According to SevenNet-0 (machine-learned potential), HfZr₅C₆ (P6/mmm) has an incompressibility of 231 GPa.
At the PBEsol level, Co₃PtGe₄ (C2/m) shows an incompressibility of 166 GPa.
At the PBEsol level, Eu2InBi5 (I4/mmm) (remark: not the ground state) shows an incompressibility of 50 GPa.
At the PBEsol level, MgRuGa (Amm2) shows an incompressibility of 134 GPa.
According to PBEsol, MnIr₂ (C2/m) (remark: not the ground state; doubtful) has an incompressibility of 365 GPa.
At the PET-OMat-S (machine-learned potential) level, CaN₆ (P2₁/m) (remark: doubtful: the cell is unstable against strain in DFT) shows an incompressibility of 20 GPa. In experiments on CaN6 (Fddd), the bulk modulus is 31 GPa.
According to PET-OMat-S (machine-learned potential), LiCu3ZrTe4 (P-43m) has an incompressibility of 37 GPa.
At the r2SCAN level, TiTaAl (P6₃/mmc) shows an incompressibility of 156 GPa.
At the MACE-MPA-0 (machine-learned potential) level, TiMnPtZn (I-4m2) (remark: doubtful) shows an incompressibility of 159 GPa.
At the PET-OMat-S (machine-learned potential) level, Fe2Co2Pd5Au3 (Cm) shows an incompressibility of 151 GPa.
At the PBEsol level, MgAsF5 (Immm) (remark: doubtful: the cell is unstable against strain in DFT) shows an incompressibility of 78 GPa.
According to PET-MAD-S 1.6 (machine-learned potential), TaTi₃C₄ (Pm-3m) has an incompressibility of 247 GPa.
According to rev-vdW-DF2, 1T-PdS₂ has an incompressibility of 66 GPa.
According to PBEsol, SbPS₂Se₂ (P1) has an incompressibility of 17 GPa.
According to MACE-MPA-0 (machine-learned potential), cubic MoC (Fm-3m) has an incompressibility of 342 GPa.
At the PBEsol level, Mn₃FePt₄ (P4/mmm) (remark: not the ground state) shows an incompressibility of 178 GPa.
At the rVV10 level, Hf₂TaMoS₈ (P3m1) shows an incompressibility of 44 GPa.
At the PET-OMat-S (machine-learned potential) level, Fe₂Pt₅Ni₂Si (P4/mmm) shows an incompressibility of 194 GPa.
At the PBEsol level, HfRhPb (Pnma) (in the unit cell of HfRhGe) shows an incompressibility of 298 GPa.
At the PBEsol level, AgAlSe₂ (P4₂/m) shows an incompressibility of 11 GPa.
According to PBEsol, Nb6FeRh (Pm-3) has an incompressibility of 217 GPa.
At the PBEsol level, WPt6Sn (P4/mmm) shows an incompressibility of 252 GPa.
According to optPBE-vdW, NbS₂ (Pa-3) has an incompressibility of 116 GPa. In the lab, NbS2 (phase not stated) shows a bulk modulus of 57 GPa.
According to LDA, ZrOs₂Sn (Fm-3m) has an incompressibility of 247 GPa.
According to vdW-DF2, CoTeBr (P2₁/m) (in the unit cell of CoTeI) has an incompressibility of 16 GPa.
According to PBEsol, wurtzite ZnTe has an incompressibility of 51 GPa. Experimentally, ZnTe (F-43m) has a bulk modulus of 51 GPa.
According to PET-MAD-S 1.6 (machine-learned potential), CsIH₆ (R-3m) has an incompressibility of 5 GPa.
According to PBEsol, ScSe (P6₃/mmc) has an incompressibility of 91 GPa.
At the PBEsol level, CuAlSe₂ (Pmn2₁) shows an incompressibility of 67 GPa. In the lab, CuAlSe2 (chalcopyrite, I-42d) shows a bulk modulus of 84 GPa.
According to r2SCAN, LuInSe₂ (R-3m) has an incompressibility of 42 GPa.
According to PBEsol, LuNiC₂ (P4/nmm) (in the unit cell of ScNiC₂) has an incompressibility of 257 GPa.
At the PBEsol level, Ca4SbSe2Cl (I4/mmm) shows an incompressibility of 43 GPa.